Crystal & Space group & Case & Theory & Remark & Result & experiment \\
\hline
orthorhombic ordered Sn0.5Si0.5O2 & Cmmm & +2% (001) epitaxial strain, {001} in tetragonal indexing & LDA & - & calculated widest gap in the density of states around EF 1.565 eV; calculated highest occupied to lowest unoccupied eigenvalue gap 1.565 eV & - \\
rhombohedral Al2O3 (aluminum oxide) & R-3 & Sn substitutional on Al (site 1 of 3), sublattice concentration 1/16 & revTPSS & - & calculated widest gap in the density of states around EF 4.170 eV; calculated highest occupied to lowest unoccupied eigenvalue gap 0.000 eV & undoped Al2O3 (phase not stated): band gap = 8.8 eV (approximate) \\
HfZr3O8 & Pmm2 & - & optB86b-vdW & - & calculated widest gap in the density of states around EF 4.136 eV; calculated highest occupied to lowest unoccupied eigenvalue gap 4.136 eV & - \\
monoclinic ordered Sn0.5Ge0.5Si2N4 & Pm & neutral Ge-on-Si antisite defect (site 3 of 4), 28-atom host supercell & HSE06@PBE & - & calculated widest gap in the density of states around EF 4.149 eV; calculated highest occupied to lowest unoccupied eigenvalue gap 4.149 eV & - \\
monoclinic GeSi2N4 & P21/m & Bi substitutional on Si (site 1 of 2), sublattice concentration 1/8 & GGA-PBEsol & - & calculated widest gap in the density of states around EF 1.022 eV; calculated highest occupied to lowest unoccupied eigenvalue gap 0.000 eV & - \\
orthorhombic NaNO2 (sodium nitrite) & Imm2 & C substitutional on N, with 25% carbon & HSE06@PBE & - & calculated widest gap in the density of states around EF 2.593 eV; calculated highest occupied to lowest unoccupied eigenvalue gap 2.593 eV; net spin magnetisation per cell 1 Bohr magnetons; highest spin magnetic moment among all atomic sites 0.181 Bohr magnetons & undoped NaNO2 (Imm2): optical gap = 3.14 eV (293.15 K, optical absorption edge) \\
GaAlO3 & - & Zn substitutional on Ga in a sheet, sublattice concentration 1/7 & GGA-PBEsol & - & calculated widest gap in the density of states around EF 2.188 eV; calculated highest occupied to lowest unoccupied eigenvalue gap 0.000 eV & - \\
matlockite-type SrFCl & P4/nmm & - & HSE06@PBE & - & calculated widest gap in the density of states around EF 7.372 eV; calculated highest occupied to lowest unoccupied eigenvalue gap 7.372 eV & - \\
CaF2 & Fm-3m & neutral F vacancy, 48-atom cell & LDA & - & calculated widest gap in the density of states around EF 6.139 eV; calculated highest occupied to lowest unoccupied eigenvalue gap 0.000 eV & undoped CaF2 (fluorite, Fm-3m): band gap = 12.0 eV \\
Si5GeN8 & Pm & O substituting for N (site 1 of 8), 1 in 16 & GGA-PBE & - & calculated widest gap in the density of states around EF 2.435 eV; calculated highest occupied to lowest unoccupied eigenvalue gap 0.000 eV & - \\
orthorhombic Li4GeO4 (lithium orthogermanate) & Cmcm & Sb substitutional on Ge, sublattice concentration 1/4 & GGA-PBE & - & calculated widest gap in the density of states around EF 2.166 eV; calculated highest occupied to lowest unoccupied eigenvalue gap 0.311 eV & - \\
monoclinic ZrSn3S8 & C2/m & - & HSE & - & calculated widest gap in the density of states around EF 1.086 eV; calculated highest occupied to lowest unoccupied eigenvalue gap 1.086 eV & - \\
In4As3P & P-43m & neutral As-on-In antisite, 32-atom cell & HSE & - & calculated widest gap in the density of states around EF 0.882 eV; calculated highest occupied to lowest unoccupied eigenvalue gap 0.882 eV & - \\
Rh2O3(III)-type indium(III) oxide & - & - & GGA-PBEsol & - & calculated widest gap in the density of states around EF 1.028 eV; calculated highest occupied to lowest unoccupied eigenvalue gap 1.028 eV & In2O3 (cubic, Ia-3): band gap = 2.8 eV (direct) \\
monoclinic ScInSi2O7 & C2 & neutral In self-interstitial, 33-atom host supercell & GGA-PBEsol & - & calculated widest gap in the density of states around EF 1.471 eV; calculated highest occupied to lowest unoccupied eigenvalue gap 0.164 eV & - \\
monoclinic Cd3Hg3STe5 & Cm & Bi substitutional on Hg (site 1 of 3), sublattice concentration 1/9 & GGA-PBEsol & - & calculated widest gap in the density of states around EF 0.214 eV; calculated highest occupied to lowest unoccupied eigenvalue gap 0.000 eV & - \\
CaC2-II & C2/c & P substituting for C, 1 in 16 & RPBE & - & calculated widest gap in the density of states around EF 1.510 eV; calculated highest occupied to lowest unoccupied eigenvalue gap 0.000 eV & - \\
trigonal GeBi4Te7 & P-3m1 & neutral Ge self-interstitial, 36-atom host supercell & rev-vdW-DF2 & - & calculated widest gap in the density of states around EF 0.368 eV; calculated highest occupied to lowest unoccupied eigenvalue gap 0.000 eV & undoped GeBi4Te7 (P-3m1): band gap = 0.22 eV (0 K, intrinsic conductivity against temperature) \\
Cd6S5Se & P3m1 & neutral Cd vacancy (site 4 of 6), 36-atom cell & LDA & - & calculated widest gap in the density of states around EF 0.682 eV; calculated highest occupied to lowest unoccupied eigenvalue gap 0.000 eV & - \\
triclinic ordered Si0.5Ge1.5N2O & P1 & neutral H interstitial defect, 30-atom host supercell & revPBE & - & calculated widest gap in the density of states around EF 3.111 eV; calculated highest occupied to lowest unoccupied eigenvalue gap 0.000 eV & - \\
rhombohedral Ti2Pt2AlP & R3m & Ir substitutional on Pt (next to 1 Al, 3 P and 4 Ti), sublattice concentration 1/8 & r²SCAN & doubtful: a missing or small moment may come from starting with too little spin, or none & calculated widest gap in the density of states around EF 0.803 eV & - \\
zinc-blende aluminum phosphide & - & neutral Al monovacancy, 54-atom host supercell & PBE0 & doubtful & calculated widest gap in the density of states around EF 1.779 eV & undoped AlP (F-43m): band gap = 2.45 eV (300 K, indirect absorption edge) \\
trigonal ordered Mg0.5Zn0.5S0.5Se0.5 & P3m1 & Te substitutional on Se, sublattice concentration 1/9 & GGA-PBEsol & - & calculated widest gap in the density of states around EF 1.822 eV; calculated highest occupied to lowest unoccupied eigenvalue gap 1.822 eV & - \\
rhombohedral LiInO2 (lithium indium oxide) & R-3m & N substitutional on O, sublattice concentration 1/14 & GGA-PBEsol & - & calculated widest gap in the density of states around EF 1.365 eV; calculated highest occupied to lowest unoccupied eigenvalue gap 0.278 eV & undoped LiInO2 (tetragonal, I41/amd): band gap = 4.0 eV (powder, UV-vis diffuse reflectance) \\
rhombohedral BTO & - & - & GGA-PBEsol & - & calculated widest gap in the density of states around EF 2.278 eV; calculated highest occupied to lowest unoccupied eigenvalue gap 2.278 eV & BaTiO3 (P4mm): band gap = 3.1 eV (bulk) \\
orthorhombic ordered MoS1.5Se0.5 & Pmn21 & - & LDA & - & calculated widest gap in the density of states around EF 0.687 eV; calculated highest occupied to lowest unoccupied eigenvalue gap 0.687 eV & MoS1.5Se0.5 (alloy, P63/mmc): optical gap = 1.79 eV (1 layer, photoluminescence) \\
Li2PNO6 & R32 & Zn substituting for Li, 1 in 8 & GGA-PBE & - & calculated widest gap in the density of states around EF 2.563 eV; calculated highest occupied to lowest unoccupied eigenvalue gap 0.000 eV & - \\
Hf3ZrO8 & P-42m & Y substituting for Zr, 1 in 4 & r²SCAN & - & calculated widest gap in the density of states around EF 4.858 eV; calculated highest occupied to lowest unoccupied eigenvalue gap 0.000 eV & - \\
SnO2 & Cmmm & Bi substituting for Sn (site 2 of 2), under +1% of biaxial strain in the (110) plane, 1 in 8 & LDA & - & calculated widest gap in the density of states around EF 0.633 eV; calculated highest occupied to lowest unoccupied eigenvalue gap 0.000 eV & undoped SnO2 (phase not stated): band gap = 3.5 eV (before swift heavy ion irradiation) \\
TiO2 & C2221 & H substituting for O (site 3 of 3), 1 in 24 & r²SCAN & - & calculated widest gap in the density of states around EF 3.630 eV; calculated highest occupied to lowest unoccupied eigenvalue gap 0.000 eV & undoped TiO2 (phase not stated): band gap = 3.0 eV (298 K) \\
2H-copper gallium oxide & P63/mmc & - & AM05 & - & calculated widest gap in the density of states around EF 1.009 eV; calculated highest occupied to lowest unoccupied eigenvalue gap 1.009 eV & CuGaO2 (phase not stated): optical gap = 3.6 eV (direct absorption edge, at F and L points) \\
m-zirconium dioxide & - & - & r2SCAN0 & - & calculated widest gap in the density of states around EF 6.335 eV; calculated highest occupied to lowest unoccupied eigenvalue gap 6.335 eV & band gap = 5.5 eV \\